Simulation summary

revPBE run on defect chalcopyrite zinc indium telluride finished: volume = 36.8 Å³/atom
GGA-PBE run on tetragonal uranium diarsenide (space group P4/nmm) finished: volume = 21.2 Å³/atom; vs experiment: volume 21.15 Å³/atom (diffraction)
RPBE run on wolframite nickel tungstate finished: volume = 11.2 Å³/atom; vs experiment: volume 10.65 Å³/atom (diffraction)
G0W0 from r²SCAN, plus r²SCAN's shift by spin-orbit coupling run on cubic cesium sodium bismuth chloride (space group Fm-3m), on the r2SCAN+rVV10 structure finished: calculated band gap = 5.21 eV; vs experiment: optical gap 3.1 eV (powder, diffuse reflectance)
BEEF-vdW run on Heusler AlTiCo2 (space group Fm-3m) finished: net moment = 0.25 μB/atom; vs experiment: saturation moment per atom 0.175 μB (L2_1)
SCAN run on xenotime terbium phosphate finished: bulk modulus = 152 GPa
r²SCAN run on monoclinic CuCdSe2O6 (space group P21/c) finished: energy of formation = -0.96 eV/atom
GGA-PBE run on tetragonal RhTi (space group P4/mmm) finished: volume = 15.0 Å³/atom; vs experiment: volume 14.60 Å³/atom (diffraction)
r²SCAN run on orthorhombic BaV2O6·H2O (space group P212121) finished: elastic constant C33 = 32.7 GPa, elastic constant C44 = 15.3 GPa, elastic constant C66 = 27.1 GPa
vdW-DF3-opt2 run on monoclinic aluminum iodide (space group P21/c) finished: energy of formation = -0.63 eV/atom; vs experiment: formation enthalpy -313.8 kJ/mol (298 K)
SCAN run on TlPbI3 (space group Cmcm) finished: energy of formation = -0.67 eV/atom
r²SCAN run on zinc-blende ZnS (space group F-43m) finished: volume = 19.6 Å³/atom; vs experiment: volume 20.51 Å³/atom (diffraction)
r²SCAN+D4 run on monoclinic zirconium trisulfide (space group P21/m) (remark: the highest polar mode's) finished: TO phonon at Γ = 537 cm⁻¹
PBE+U run on Fe2TiO4 (space group Imma) finished: volume = 11.5 Å³/atom; vs experiment: Fe2TiO4 (Fd-3m): volume 11.14 Å³/atom (diffraction)
BEEF-vdW run on rutile cobalt(II) fluoride finished: volume = 12.4 Å³/atom; vs experiment: volume 11.69 Å³/atom (diffraction)
GGA-PBE run on NdFeO3 (space group Pnma) finished: lattice constant a = 5.695 Å, lattice constant b = 7.795 Å, lattice constant c = 5.455 Å; vs experiment: a = 5.578, b = 7.764, c = 5.455 Å (295 K, powder XRD, on the paper's own axes)